Computed values

Q: What does DFT-PBEsol give for wolframite-type MgMoO4 [P2/c] (-3.6% biaxial strain in the (001) plane, other dimensions held) (remark: without LO-TO splitting)?
A: The top zone-centre optical mode is 935 cm-1.

Task: estimate the PET-MAD-S 1.6 (machine-learned potential) result for Sn<sub>2</sub>Si<sub>3</sub>C<sub>4</sub>Ge [P3m1] (+1% uniaxial strain along [11-20]) (remark: without LO-TO splitting).
Answer: top zone-centre optical mode 860 cm-1

Task: estimate the HISS result for Sc<sub>2</sub>Te [I4/mmm] (remark: without LO-TO splitting).
Answer: top zone-centre optical mode 308 cm-1

Task: estimate the DFT-r2SCAN result for tetragonal SrHfO<sub>3</sub> [I4/mcm] (+3% biaxial strain in the (100) plane) (remark: without LO-TO splitting).
Answer: top zone-centre optical mode 787 cm-1

Q: What does DFT-PBEsol give for HgCu [P-6m2] (remark: without LO-TO splitting)?
A: The top zone-centre optical mode is 198 cm-1.

Task: estimate the DFT (LDA) result for Cs2BaCl2Br2 [I4/mmm] (remark: without LO-TO splitting).
Answer: top zone-centre optical mode 287 cm-1

Task: estimate the DFT-r2SCAN result for Sc<sub>2</sub>GaN<sub>3</sub> [P3m1] (on the lattice of In2GaN3) (remark: without LO-TO splitting).
Answer: top zone-centre optical mode 641 cm-1

Q: What does MACE-MPA-0 (machine-learned potential) give for Ag<sub>2</sub>AsGaO<sub>4</sub> [P-3m1] (on the lattice of Ag2InGaO4) (remark: without LO-TO splitting)?
A: The top zone-centre optical mode is 584 cm-1.

Task: estimate the r2SCAN+D3(BJ)-ATM result for NaLuSb<sub>2</sub>O<sub>6</sub> [R3] (on the lattice of NaLuBi2O6) (remark: without LO-TO splitting).
Answer: top zone-centre optical mode 657 cm-1

In experiments on InS (Pnnm), the highest zone-centre phonon is 317.6 cm⁻¹ (single crystal, 300 K, Raman scattering).
Q: What does r2SCAN+D3(BJ) give for orthorhombic InS [Pnnm] (remark: without LO-TO splitting)?
A: The top zone-centre optical mode is 338 cm-1.

Task: estimate the DFT-HSE06 result for W2NiAl3 [R-3m] (remark: without LO-TO splitting).
Answer: top zone-centre optical mode 600 cm-1

Task: estimate the DFT-r2SCAN result for CsZnTlF<sub>4</sub> [I4mm] (remark: without LO-TO splitting).
Answer: top zone-centre optical mode 403 cm-1

Q: What does PET-OMat-S (machine-learned potential) give for SrCaO<sub>4</sub> [C2] (+3% biaxial strain in the (001) plane, other dimensions held) (remark: without LO-TO splitting)?
A: The top zone-centre optical mode is 812 cm-1.

Task: estimate the DFT-HSE06 result for the cesium magnesium lead telluride Cs₂MgPbTe₄ [I4̄2m, #121] (remark: without LO-TO splitting).
Answer: top zone-centre optical mode 238 cm-1

Q: What does DFT-r2SCAN give for Na<sub>4</sub>Be<sub>4</sub>AsP<sub>3</sub> [I4mm] (at 9 GPa) (remark: without LO-TO splitting)?
A: The top zone-centre optical mode is 640 cm-1.

Experimentally, ZrGeO4 (I41/a) has a highest zone-centre phonon of 802 cm⁻¹ (powder, Raman spectroscopy).
Q: What does PET-MAD-S 1.6 (machine-learned potential) give for ZrGeO4 [I41/a] (remark: without LO-TO splitting)?
A: The top zone-centre optical mode is 785 cm-1.

In experiments on unstrained HfS2 (P-3m1), the highest zone-centre phonon is 336 cm⁻¹ (single crystal, Raman scattering).
Task: estimate the rev-vdW-DF2 result for CdI2-type HfS<sub>2</sub> (+0.75% biaxial strain in the (0001) plane) (remark: without LO-TO splitting).
Answer: top zone-centre optical mode 324 cm-1

Q: What does DFT-PBEsol give for AgTi4 [I4/mmm] (remark: without LO-TO splitting)?
A: The top zone-centre optical mode is 259 cm-1.

Task: estimate the WC result for CdAlAsS [R3m] (on the lattice of CdGaAsS) (remark: without LO-TO splitting).
Answer: top zone-centre optical mode 403 cm-1

Q: What does DFT-PBEsol give for RuGa2 [Fddd] (remark: without LO-TO splitting)?
A: The top zone-centre optical mode is 298 cm-1.

Task: estimate the EAM (force field) result for W<sub>2</sub>CuAl [Pmmm] (remark: without LO-TO splitting).
Answer: top zone-centre optical mode 276 cm-1

Q: What does DFT-r2SCAN give for Ga<sub>3</sub>Al<sub>2</sub>N<sub>5</sub> [Imm2] (remark: without LO-TO splitting)?
A: The top zone-centre optical mode is 765 cm-1.

Q: What does GAM give for HfVAl<sub>2</sub> [P4/mmm] (remark: without LO-TO splitting)?
A: The top zone-centre optical mode is 354 cm-1.

Q: What does PET-MAD-S 1.6+D3(BJ) (machine-learned potential) give for ZrTeS<sub>4</sub> [P2/m] (remark: without LO-TO splitting)?
A: The top zone-centre optical mode is 313 cm-1.

Q: What does DFT-r2SCAN give for full-Heusler MgPd<sub>2</sub>Sb (remark: without LO-TO splitting)?
A: The top zone-centre optical mode is 225 cm-1.

Task: estimate the DFT-PBEsol result for Ga5AlPBi5 [P3m1] (remark: without LO-TO splitting).
Answer: top zone-centre optical mode 317 cm-1

Q: What does r2SCAN+D3(BJ) give for SrOF [C2/m] (on the lattice of CaOF) (remark: without LO-TO splitting)?
A: The top zone-centre optical mode is 991 cm-1.

Task: estimate the DFT-PBEsol result for Al7As4Sb3 [R3m] (remark: without LO-TO splitting).
Answer: top zone-centre optical mode 371 cm-1

Q: What does PET-OMAD-S (machine-learned potential) give for Zr<sub>4</sub>RuCu [Cmmm] (remark: without LO-TO splitting)?
A: The top zone-centre optical mode is 220 cm-1.

In the lab, InTaO4 (P2/c) shows a highest zone-centre phonon of 829 cm⁻¹ (powder, Raman scattering).
Q: What does DFT-r2SCAN give for InTaO<sub>4</sub> [Cmmm] (remark: without LO-TO splitting)?
A: The top zone-centre optical mode is 813 cm-1.

Task: estimate the PET-OMAD-S (machine-learned potential) result for CdHgSTe [Cm] (+2.4% shear strain between [010] and [001]) (remark: without LO-TO splitting).
Answer: top zone-centre optical mode 273 cm-1

Q: What does r2SCAN+rVV10 give for GeSb<sub>2</sub>Se<sub>4</sub> [R-3m] (-1.5% uniaxial strain along [0001]) (remark: without LO-TO splitting)?
A: The top zone-centre optical mode is 209 cm-1.